First-principles data

Task: estimate the r2SCAN result for Y2ScAlN4 (space group R3m).
Answer: lattice constant a 3.267 Å and lattice constant c 31.76 Å

Q: What does PBEsol give for nitrogen-site carbon (C_N) (next to 4 Si) in GeSi5N8 (space group R-3m) (1 out of 16)?
A: The lattice constant a is 5.529 Å, the lattice constant c is 13.75 Å, the mean distance from the doped site to its 4 nearest neighbours is 1.931 Å and the change in volume per atom is 1.086 %.

Task: estimate the PBEsol result for IrNi3GeSi3 (space group Pm).
Answer: lattice constant a 5.237 Å, lattice constant b 3.378 Å and lattice constant c 5.785 Å

Q: What does r2SCAN+D3(BJ) give for As substituting for S (site 3 of 3) in W4S3Se5 (space group P3m1) (16.7% As)?
A: The lattice constant a is 3.252 Å, the lattice constant c is 25.69 Å, the mean distance from the doped site to its 3 nearest neighbours is 2.560 Å and the change in volume per atom is 0.358 %.

Task: estimate the PBE result for AgIn (space group P-6m2).
Answer: lattice constant a 3.241 Å and lattice constant c 4.688 Å

Task: estimate the PBE result for tantalum-site molybdenum (Mo_Ta) in β-TaNO (1 out of 8).
Answer: lattice constant a 5.003 Å, lattice constant b 5.048 Å, lattice constant c 5.216 Å, mean distance from the doped site to its 7 nearest neighbours 2.086 Å and change in volume per atom -0.537 %

Task: estimate the PBEsol result for CaZn2Sb2 (space group P-3m1).
Answer: lattice constant a 4.422 Å and lattice constant c 7.330 Å
In experiments on it, a = 4.441, c = 7.464 Å (diffraction).

Task: estimate the r2SCAN result for wurtzite ZnO (space group P63mc).
Answer: lattice constant a 3.239 Å, lattice constant c 5.231 Å, density 5.688 g/cm³, mean distance to the nearest neighbour 1.975 Å and shortest distance between two atoms 1.975 Å
Experimentally, it has a = 3.25, c = 5.21 Å (wurtzite, 300 K) and a density of 5606 kg/m³ (hexagonal, 293 K).